First-principles data

BaSr2Bi2 (P-3m1, trigonal), temperature: 300
functional: Boltzmann equation in PET-MAD, on a structure that the potential relaxed and DFT didn't
average lattice thermal conductivity at room temperature from the Boltzmann transport equation with a machine-learned potential: 1.31 W/(m·K)
lattice contribution to the thermal conductivity at room temperature, maximum over all directions (Boltzmann transport, machine-learnt potential): 1.36 W/(m·K)
lattice thermal conductivity along the least conductive direction at room temperature (BTE, machine-learned potential): 1.28 W/(m·K)
highest-to-lowest directional ratio of lattice thermal conductivity κ_l at room temperature obtained by solving the BTE with a machine learning potential (MLP): 1.06
mean lattice contribution to the thermal conductivity at room temperature with all elements monoisotopic (Boltzmann equation, machine-learnt potential): 1.31 W/(m·K)
avg. phonon linewidth/frequency (300 K, BTE, ML potential): 2.1 %

BaCd2Sb2 (P-3m1, trigonal), temperature: 300
functional: Boltzmann equation in PET-MAD, on a structure that the potential relaxed and DFT didn't
average lattice thermal conductivity at room temperature from the Boltzmann transport equation with a machine-learned potential: 2.29 W/(m·K)
lattice contribution to the thermal conductivity at room temperature, maximum over all directions (Boltzmann transport, machine-learnt potential): 2.59 W/(m·K)
lattice thermal conductivity along the least conductive direction at room temperature (BTE, machine-learned potential): 1.67 W/(m·K)
highest-to-lowest directional ratio of lattice thermal conductivity κ_l at room temperature obtained by solving the BTE with a machine learning potential (MLP): 1.55
mean lattice contribution to the thermal conductivity at room temperature with all elements monoisotopic (Boltzmann equation, machine-learnt potential): 2.30 W/(m·K)
avg. phonon linewidth/frequency (300 K, BTE, ML potential): 2.8 %

CsLaHf2S6 (C2/m, monoclinic), temperature: 300
functional: Boltzmann equation in PET-MAD (on a structure that the potential relaxed and DFT didn't)
average lattice thermal conductivity at room temperature from the Boltzmann transport equation with a machine-learned potential: 1.20 W/(m·K)
lattice contribution to the thermal conductivity at room temperature, maximum over all directions (Boltzmann transport, machine-learnt potential): 1.70 W/(m·K)
lattice thermal conductivity along the least conductive direction at room temperature (BTE, machine-learned potential): 0.40 W/(m·K)
highest-to-lowest directional ratio of lattice thermal conductivity κ_l at room temperature obtained by solving the BTE with a machine learning potential (MLP): 4.23
mean lattice contribution to the thermal conductivity at room temperature with all elements monoisotopic (Boltzmann equation, machine-learnt potential): 1.20 W/(m·K)
avg. phonon linewidth/frequency (300 K, BTE, ML potential): 4.6 %

Cs3AuSe2 (R-3c, rhombohedral), temperature: 300
functional: Boltzmann equation in PET-MAD (on a structure that the potential relaxed and DFT didn't)
average lattice thermal conductivity at room temperature from the Boltzmann transport equation with a machine-learned potential: 0.50 W/(m·K)
lattice contribution to the thermal conductivity at room temperature, maximum over all directions (Boltzmann transport, machine-learnt potential): 0.50 W/(m·K)
lattice thermal conductivity along the least conductive direction at room temperature (BTE, machine-learned potential): 0.50 W/(m·K)
highest-to-lowest directional ratio of lattice thermal conductivity κ_l at room temperature obtained by solving the BTE with a machine learning potential (MLP): 1.08
mean lattice contribution to the thermal conductivity at room temperature with all elements monoisotopic (Boltzmann equation, machine-learnt potential): 0.50 W/(m·K)
avg. phonon linewidth/frequency (300 K, BTE, ML potential): 5.9 %

monoclinic LiBO2, temperature: 300
functional: Boltzmann equation in PET-MAD, on a structure that the potential relaxed and DFT didn't
average lattice thermal conductivity at room temperature from the Boltzmann transport equation with a machine-learned potential: 8.23 W/(m·K)
lattice contribution to the thermal conductivity at room temperature, maximum over all directions (Boltzmann transport, machine-learnt potential): 11.72 W/(m·K)
lattice thermal conductivity along the least conductive direction at room temperature (BTE, machine-learned potential): 3.83 W/(m·K)
highest-to-lowest directional ratio of lattice thermal conductivity κ_l at room temperature obtained by solving the BTE with a machine learning potential (MLP): 3.06
mean lattice contribution to the thermal conductivity at room temperature with all elements monoisotopic (Boltzmann equation, machine-learnt potential): 8.42 W/(m·K)
avg. phonon linewidth/frequency (300 K, BTE, ML potential): 2.8 %

Sr3ThAs2Te2 (R-3m), temperature: 300
functional: Boltzmann equation in PET-MAD, on a structure that the potential relaxed and DFT didn't
average lattice thermal conductivity at room temperature from the Boltzmann transport equation with a machine-learned potential: 3.37 W/(m·K)
lattice contribution to the thermal conductivity at room temperature, maximum over all directions (Boltzmann transport, machine-learnt potential): 3.60 W/(m·K)
lattice thermal conductivity along the least conductive direction at room temperature (BTE, machine-learned potential): 2.91 W/(m·K)
highest-to-lowest directional ratio of lattice thermal conductivity κ_l at room temperature obtained by solving the BTE with a machine learning potential (MLP): 1.24
mean lattice contribution to the thermal conductivity at room temperature with all elements monoisotopic (Boltzmann equation, machine-learnt potential): 3.39 W/(m·K)
avg. phonon linewidth/frequency (300 K, BTE, ML potential): 1.0 %

Sr2SeCl2 (P-3m1), temperature: 300
functional: Boltzmann equation in PET-MAD, on a structure that the potential relaxed and DFT didn't
average lattice thermal conductivity at room temperature from the Boltzmann transport equation with a machine-learned potential: 1.71 W/(m·K)
lattice contribution to the thermal conductivity at room temperature, maximum over all directions (Boltzmann transport, machine-learnt potential): 1.79 W/(m·K)
lattice thermal conductivity along the least conductive direction at room temperature (BTE, machine-learned potential): 1.55 W/(m·K)
highest-to-lowest directional ratio of lattice thermal conductivity κ_l at room temperature obtained by solving the BTE with a machine learning potential (MLP): 1.16
mean lattice contribution to the thermal conductivity at room temperature with all elements monoisotopic (Boltzmann equation, machine-learnt potential): 1.73 W/(m·K)
avg. phonon linewidth/frequency (300 K, BTE, ML potential): 3.8 %

tetragonal BiOCl (P4/nmm), temperature: 300
functional: Boltzmann equation in PET-MAD, on a structure that the potential relaxed and DFT didn't
average lattice thermal conductivity at room temperature from the Boltzmann transport equation with a machine-learned potential: 2.85 W/(m·K)
lattice contribution to the thermal conductivity at room temperature, maximum over all directions (Boltzmann transport, machine-learnt potential): 3.91 W/(m·K)
lattice thermal conductivity along the least conductive direction at room temperature (BTE, machine-learned potential): 0.72 W/(m·K)
highest-to-lowest directional ratio of lattice thermal conductivity κ_l at room temperature obtained by solving the BTE with a machine learning potential (MLP): 5.42
mean lattice contribution to the thermal conductivity at room temperature with all elements monoisotopic (Boltzmann equation, machine-learnt potential): 2.87 W/(m·K)
avg. phonon linewidth/frequency (300 K, BTE, ML potential): 4.4 %
expt.: thermal conductivity = 1.2 W/(m K) (polycrystal, in the basal plane, 295 K)

Mg2PbP2 (P-3m1, trigonal), temperature: 300
functional: Boltzmann equation in PET-MAD (on a structure that the potential relaxed and DFT didn't)
average lattice thermal conductivity at room temperature from the Boltzmann transport equation with a machine-learned potential: 1.10 W/(m·K)
lattice contribution to the thermal conductivity at room temperature, maximum over all directions (Boltzmann transport, machine-learnt potential): 1.20 W/(m·K)
lattice thermal conductivity along the least conductive direction at room temperature (BTE, machine-learned potential): 0.70 W/(m·K)
highest-to-lowest directional ratio of lattice thermal conductivity κ_l at room temperature obtained by solving the BTE with a machine learning potential (MLP): 1.69
mean lattice contribution to the thermal conductivity at room temperature with all elements monoisotopic (Boltzmann equation, machine-learnt potential): 1.10 W/(m·K)
avg. phonon linewidth/frequency (300 K, BTE, ML potential): 6.1 %

NaNi3CoO8 (P-3m1), temperature: 300
functional: Boltzmann equation in PET-MAD, on a structure that the potential relaxed and DFT didn't
average lattice thermal conductivity at room temperature from the Boltzmann transport equation with a machine-learned potential: 28.53 W/(m·K)
lattice contribution to the thermal conductivity at room temperature, maximum over all directions (Boltzmann transport, machine-learnt potential): 42.26 W/(m·K)
lattice thermal conductivity along the least conductive direction at room temperature (BTE, machine-learned potential): 1.05 W/(m·K)
highest-to-lowest directional ratio of lattice thermal conductivity κ_l at room temperature obtained by solving the BTE with a machine learning potential (MLP): 40.07
mean lattice contribution to the thermal conductivity at room temperature with all elements monoisotopic (Boltzmann equation, machine-learnt potential): 30.38 W/(m·K)
avg. phonon linewidth/frequency (300 K, BTE, ML potential): 0.6 %